Simulation summary

At the PBE level, In₂Ti₃Zr₃C₂ (P4mm, #99) shows an electronic density of states near the Fermi level (within about 0.2 eV) of 0.665 states/eV per atom and an energy relative to the P4̄m2 ordering of 5.612 meV per atom.
At the PBE+D3 level, SiO₂ (Cc, #9) (remark: doubtful) shows an orientationally averaged effective hole mass (harmonic average) of 2.977 m0.
At the PBE level, a two-dimensional crystal of FeRuCSe shows a workfunction of 4.63 eV.
At the PBE level, Mo₂WTa (P2/m, #10) (biaxial ε_∥ = +1%, (001) plane) shows an electronic density of states near the Fermi level (within about 0.2 eV) of 0.425 states/eV per atom, an average band velocity magnitude at E_F of 7.270 10⁵ m/s, an energy relative to the unstrained structure of 3.967 meV per atom and a half-trace of the in-plane stress tensor (compression negative) of 4.018 GPa.
According to PBEsol, NiCoGeSi (Pmm2, #25) (biaxial ε_∥ = -1%, (100) plane) has an atomic volume of 11.7 Å³/atom.
At the revTPSS level, Ni₃CoSiGe₃ (Pm, #6) shows an electronic density of states near the Fermi level (within about 0.2 eV) of 0.289 states/eV per atom.
According to PET-OMAD-S (machine-learned potential), SnCdSb₂ (R3m, #160) has a lowest optical-branch frequency at the BZ center (negative for an imaginary mode) of 30.86 1/cm.
According to PBEsol, GeSiO4 (C2) (+1.5% biaxial strain in the (001) plane) has a m_e* of 0.65 m0.
At the Tersoff (force field) level, Ge5Si3 (P3m1) (remark: without LO-TO splitting) shows a highest optical phonon frequency at Γ of 501 1/cm.
According to revPBE, zinc-blende GaP (F-43m) (remark: without LO-TO splitting) has a highest optical phonon frequency at Γ of 347 1/cm. When GaP (F-43m) is measured, the highest zone-centre phonon is 367 cm⁻¹ (zinc blende, Raman spectroscopy).
At the PBE+SOC level, TiZrSi₂ (P2₁/m, #11) (biaxial ε_∥ = +1%, (010) plane) shows an electronic density of states near the Fermi level (within about 0.2 eV) of 0.330 states/eV per atom.
At the r2SCAN level, TiY₃O₆ (P6̄2m, #189) (biaxial ε_∥ = +2.25%, (0001) plane) shows a magnetic moment of 0.08 Bohr magnetons per atom.
At the PBE level, B2 MnNi (biaxial ε_∥ = -1%, (001) plane) shows a lowest optical-branch frequency at the BZ center (negative for an imaginary mode) of 239.1 1/cm.
At the LDA level, Ni₄NbTi (F4̄3m, #216) shows an electronic density of states near the Fermi level (within about 0.2 eV) of 1.561 states/eV per atom.
According to GW (G0W0 from PBE), tausonite (TiSrO₃) has a theoretical energy gap of 3.19 eV. In experiments on TiSrO3 (Pm-3m), the band gap is 3.25 eV (cubic perovskite).
At the HSEsol level, PtZnF₆ (R3̄, #148) shows a theoretical minimum direct band gap of 4.056 eV.
At the PW91 level, K4ScTaCl12 (R-3m) (remark: doubtful: it includes the strain energy of another functional's geometry) shows a ΔE_f of -1.88 eV per atom.
At the PBE level, Al₃PAsSb (P3m1, #156) (uniaxial [112̄0] strain of -1%) shows a theoretical minimum direct band gap of 0.525 eV.
According to PET-OMat-S (machine-learned potential), CuIn₂ (Fm3̄m, #225) has a bulk modulus B_0 of 55 GPa.
According to PBEsol, Zr₂BaSrO₆ (P4/mmm, #123) has a theoretical energy gap of 3.22 eV.
According to PBEsol, a sheet of RhO2 has a lowest optical-branch frequency at the BZ center (negative for an imaginary mode) of 461.1 1/cm.
At the PET-MAD-S 1.6 (machine-learned potential) level, TaK₂SbO₆ (P4/mmm, #123) shows an atomic volume of 12.6 Å³/atom.
At the PBEsol level, Pb₄Au (Ccce, #68) (remark: without LO-TO splitting) shows a highest optical phonon frequency at Γ of 110 1/cm.
According to PW91, GeHf5N8 (I-4) has an atomic volume of 13.3 Å³/atom.
According to rigid-ion Morse (force field), rutile SnO₂ (P4₂/mnm, #136) (biaxial ε_∥ = +1%, (110) plane) (remark: without LO-TO splitting) has a highest optical phonon frequency at Γ of 841 1/cm. In experiments on unstrained SnO2 (rutile, P42/mnm), the highest zone-centre phonon is 782 cm⁻¹ (single crystal, B2g, Raman active).
According to PBE0@PBE, ZnMgO₂ (P3m1, #156) has a theoretical energy gap of 4.34 eV. Experiment gives ZnMgO2 (alloy, P63mc) a band gap of 4.5 eV (film).
According to PBEsol, GaAl3P2As2 (R3m) has a ΔE_f of -0.46 eV per atom.
At the HSE06 level, double perovskite MoMnBa₂O₆ shows a maximum atom-resolved spin moment of 4.530 Bohr magnetons. Experiment gives it an ordered moment of 4.04 μB (cubic rock-salt-ordered double perovskite, powder, for Mn, neutron diffraction).
At the PBEsol level, AgLiCSe₃ (Cc, #9) shows a crystallographic density D_x of 4.894 g/cc, an average nearest-neighbor distance of 2.098 Å, a length of lattice vector a of 10.82 Å, a length of lattice vector b of 6.330 Å, a unit-cell parameter c of 7.866 Å and an interaxial angle β in the conventional cell of 113.6 deg.
According to LDA, Hf₂N₂O (Cmc2₁, #36) (constrained to the Ti₂N₂O lattice) has a theoretical energy gap of 0.71 eV.
According to PBEsol, HfW2TiSi4 (Pm) has a theoretical energy gap of 0.00 eV.
At the r2SCAN level, LaNi2Sn2 (I4/mmm) shows an electronic density of states near the Fermi level (within about 0.2 eV) of 0.719 states/eV per atom.